| crystal | symmetry | system | functional | remark | result | measured |
|---|---|---|---|---|---|---|
| Zr2Si(101) surface | I4/mcm | 6.2 Å film | PBEsol | - | work function 3.35 eV | - |
| Ta2Co | I4/mcm | (101) surface, 3.9 Å film | revPBE | - | density of states within about 0.2 eV of the Fermi level 1.271 states/eV per atom | - |
| KHS | P21/m | (110) surface, 9.5 Å film | PBEsol | - | ionization energy 4.61 eV | - |
| Al2GeSiO7(010) surface | Cm | 3.9 Å film | PBEsol | doubtful: the cell's symmetry or starting geometry may have kept it from a lower structure | electron affinity 4.52 eV | - |
| FeScLa2O6 | P-6m2 | - | r2SCAN+rVV10 | not the ground state; doubtful: it includes the strain energy of another functional's geometry | energy of formation -3.21 eV/atom | - |
| SrBaF4(100) surface | P4/nmm | 4.2 Å film | HSE06@PBE | - | calculated smallest direct gap 7.714 eV | - |
| Al3Ga | C2/m | B substituting for Ga, 1 in 9 | PET-OMat-S (machine-learned potential) | - | substitution energy 1.75 eV | - |
| Ge3STe2(010) surface | Cm | 8.1 Å film | HSE06 | - | ionization energy 5.05 eV | - |
| WS2 | P63/mmc | sheet, 2 layers | MACE-MPA-0+D3(BJ) (machine-learned potential) | - | cleavage energy 0.49 J/m2 | - |
| NiSi(001) surface | Pmmn | 14.0 Å film | rVV10 | doubtful: it includes the strain energy of another functional's geometry | surface energy 1.84 J/m2 | - |
| ZrTaC2 | R-3m | - | PBE | doubtful: it includes the strain energy of another functional's geometry | energy of formation -0.87 eV/atom | - |
| IrPtRh4Co6 | P1 | - | PBEsol | - | volume 12.3 Å³/atom | - |
| BaGa2As2 | P21/c | (010) surface, 4.9 Å film | PET-MAD-S 1.6 (machine-learned potential) | - | surface energy 0.71 J/m2 | - |
| CdZnSn2O6 | R3 | In substituting for Sn (site 1 of 2), 1 in 8 | PBEsol | - | lattice constant a 5.427 Å; lattice constant c 14.38 Å; mean distance from the doped site to its 6 nearest neighbours 2.182 Å; change in volume per atom 0.211 % | - |
| CoAg2Cu | P4mm | (110) surface, 5.8 Å film | PBEsol | - | work function 4.50 eV | - |
| Ga2S2Se(010) surface | Cc | 9.8 Å film | PBEsol | - | calculated smallest direct gap 1.532 eV | - |
| TiHfSi2 | Pmc21 | - | PET-OMat-S (machine-learned potential) | - | energy of formation -0.77 eV/atom | - |
| body-centered cubic Mo | - | - | MEAM (force field) | - | volume 15.6 Å³/atom | volume = 15.59 Å³/atom (diffraction) |
| BaCaPb2Ti4O12 | Amm2 | - | PBE | - | mean distance from Ca to its 8 nearest neighbours 2.532 Å | - |
| BaAg2S2 | P-3m1 | (11-20) surface, 6.5 Å film | PBEsol | - | calculated band gap 1.15 eV | - |
| Mo3WTe4SSe3 | Pm | - | rev-vdW-DF2 | - | volume 23.0 Å³/atom | - |
| InBi2SbTe6 | - | sheet | PBE | doubtful | ionization energy 5.14 eV | - |
| LiSi2N3(110) surface | Cmc21 | 4.6 Å film | PBE | - | mean distance to the nearest neighbour 1.731 Å; distance between the film's outermost nuclei 3.614 Å; shortest distance between two atoms 1.653 Å | - |
| geikielite (TiMgO3) | R-3 | (0001) slab, 4.7 Å film | r2SCAN | - | electron affinity 1.73 eV | - |
| laffittite (HgAgAsS3) | - | - | PBEsol | doubtful | hole mass (harmonic mean over directions) 0.808 m_e | - |
| MnP-type PtSi(100) surface | - | 8.4 Å film | PBE | - | density of states within about 0.2 eV of the Fermi level 0.359 states/eV per atom | - |
| graphite (C) | P63/mmc | sheet, 5 layers | LDA | - | work function 4.53 eV | C (P63/mmc): work function = 4.8 eV (film, 7 layers, Kelvin probe force microscopy in ultra-high vacuum) |
| Co2CdSb2P6O24 | R-3 | - | PET-OMat-S (machine-learned potential) | - | elastic constant C44 41.66 GPa; highest zone-centre vibration of the computed cell 1165 cm⁻¹; Poisson's ratio (Hill average) 0.245; longitudinal speed of sound in a polycrystal 5.823 km/s; transverse speed of sound in a polycrystal 3.382 km/s; elastic Debye temperature 475.2 K | - |
| TaAlO4 | I41md | - | PBE | - | volume 10.6 Å³/atom | TaAlO4 (C2/m): volume = 11.73 Å³/atom (diffraction) |
| GeSi2N4 | Pm | - | PBE | - | mean electronic relative permittivity 4.552; long-wavelength refractive index (mean over directions) 2.134 | - |
| PbSiC2 | P3m1 | Ga substituting for Si (site 2 of 3), 1 in 9 | HSE06 | doubtful | net spin moment of the cell 0.000 μB; largest spin moment on one atom 0.063 μB | - |
| Ga3AlLa4O12 | R-3 | - | MACE-MPA-0 (machine-learned potential) | - | bulk modulus 176 GPa | - |